Computed values

1. Nb₆InBi [Pm3̄]: r²SCAN+rVV10 volume per atom 18.8 Å^3/atom
2. Mg3TiO5 [C2]: DFT-r2SCAN volume per atom 10.3 Å^3/atom
3. CuHf₂O₅ [P1̄]: DFT-r2SCAN volume per atom 11.5 Å^3/atom
4. Y₂PtSe₅ [Pbam]: r²SCAN+rVV10 volume per atom 22.1 Å^3/atom
5. NiCoS4 [P21/c]: DFT-r2SCAN volume per atom 14.7 Å^3/atom
6. GeS2 [P42/nmc], no spin: r²SCAN+rVV10 volume per atom 22.2 Å^3/atom; vs measured: GeS2 (I-42d): volume = 22.88 Å³/atom (diffraction)
7. BiNiO₂F [Imma]: r²SCAN+rVV10 volume per atom 12.3 Å^3/atom
8. Mg₂CoSe₃ [P2/m]: r²SCAN+rVV10 volume per atom 20.6 Å^3/atom